Computed values

| Compound | Space group | System | Functional | Remark | Result | experiment |
|---|---|---|---|---|---|---|
| ordered Ba0.5Sr0.5TiO3 | Fm-3m | - | HSEsol | - | calculated energy band gap 3.0 eV | Ba0.5Sr0.5TiO3 (alloy, Pm-3m): band gap = 3.46 eV (film, optical absorption edge) |
| EuGeN2 | P3m1 | at the lattice parameters of EuSnN2 | r2SCAN+rVV10 | doubtful | electronic DOS in a window of about ±0.2 eV centered on the Fermi energy 0.738 states/eV per atom; electron spin polarization in an energy window around EF 84.14 % | - |
| Sb2MnFeO6 | R3 | +3% uniaxial strain parallel to [0001] | PBEsol | - | σ (uniaxial, tension positive) 2.464 GPa | - |
| ordered Cd0.5Zn0.5S | R3m | [0001] axis strained by -2.4%, remaining dimensions unchanged | r2SCAN | - | mean nearest-neighbour distance 2.365 Å; shortest Zn nearest-neighbour distance 2.298 Å; largest Zn–ligand distance in the first coordination shell 2.381 Å | - |
| YScAl2N4 | Pmm2 | -3% uniaxial strain parallel to [100] | r2SCAN+rVV10 | - | effective mass of electrons 0.36 m0 | - |
| hexagonal diamond Si | P63/mmc | - | Stillinger-Weber (force field) | - | volume per atom 20 Å³ per atom | Si (Fd-3m): volume = 20.02 Å³/atom (300 K, diffraction) |
| Fe5Co3Mn2 | P4/mmm | - | PET-OMat-S (machine-learned potential) | - | lowest optical-branch frequency at the BZ center (negative for an imaginary mode) 88.18 cm⁻¹ | - |
| 21R-carborundum | R3m | - | PET-MAD-S 1.6 (machine-learned potential) | - | volume per atom 10 Å³ per atom | SiC (P3m1): volume = 10.33 Å³/atom (diffraction) |
| As2Se3 | C2/m | - | PBEsol+D3 | - | volume per atom 22 Å³ per atom | volume = 23.13 Å³/atom (diffraction) |
| TaSnSe4 | - | two-dimensional crystal, biaxial in-plane strain ε = +4.8% | PBEsol | - | electronic DOS in a window of about ±0.2 eV centered on the Fermi energy 0.299 states/eV per atom; strain energy per atom 38.66 meV/atom; avg. in-plane σ2D (tension > 0) 2.975 N/m | - |
| cubic perovskite potassium tantalum oxide | - | - | r2SCAN | - | lowest optical-branch frequency at the BZ center (negative for an imaginary mode) -29.01 cm⁻¹; average electronic part of the relative permittivity 4.910; polarization-averaged long-wavelength refractive index 2.216; birefringence (ne − no) 0.000 | electronic permittivity = 4.592, refractive index = 2.24 (cubic perovskite, at 633 nm, 298 K) |
| ruthenium oxide | P4_2/mnm | - | PBE | - | electronic DOS in a window of about ±0.2 eV centered on the Fermi energy 0.572 states/eV per atom | - |
| Cr2FeRuN | P4/mmm | at p = 3 GPa | PBEsol | - | volume per atom 10 Å³ per atom | - |
| FeCoB2 | Pmn2_1 | biaxially strained by -0.5% in the (010) plane | SevenNet-0 (machine-learned potential) | - | volume per atom 8 Å³ per atom | - |
| tritellurium dichloride | P2_1/c | - | optB88-vdW | doubtful | effective mass of electrons 1.35 m0 | - |
| NaCl-type strontium monotelluride | - | biaxially strained by -0.8% in the (001) plane | GW (G0W0 from PBE) | - | calculated lowest direct bandgap 3.436 eV | unstrained SrTe (Fm-3m): smallest direct gap = 3.6 eV (optical spectroscopy) |
| CoNi2Si6 | Immm | biaxially strained by +3% in the (001) plane | PBEsol | - | electronic DOS in a window of about ±0.2 eV centered on the Fermi energy 0.179 states/eV per atom; strain energy per atom 22.09 meV/atom; mean in-plane stress (negative in compression) 8.542 GPa | - |
| ordered Na0.8Li0.2Br | I4/mmm | +0.5% uniaxial strain parallel to [001] | HSEsol | - | calculated energy band gap 5.1 eV | - |
| VMoSe2Te2 | P3m1 | - | LDA | doubtful: it includes the strain energy of another functional's geometry | formation energy per atom -0.5 eV/atom | - |
| SnSi5 | P2_1/m | (001) biaxial strain, ε∥ = +2%, ε⊥ = 0 | r2SCAN+rVV10 | - | effective mass of electrons 0.33 m0 | - |
| Mg3AsBi | Cmme | at p = 4 GPa | PBE | - | electronic DOS in a window of about ±0.2 eV centered on the Fermi energy 0.234 states/eV per atom | - |
| Tl3ClBr2 | P-6m2 | - | PBEsol | without LO-TO splitting | highest optical phonon frequency at Γ 143 cm⁻¹ | - |
| Ag4In2SnSb | Pmm2 | - | PBE+D3 | - | Debye temperature from elastic constants 133.4 K | - |
| wurtzite CdSe | P63mc | +0.75% biaxial strain in the (0001) plane | PBEsol | - | strain energy per atom 0.707 meV/atom; mean in-plane stress (negative in compression) 0.625 GPa | - |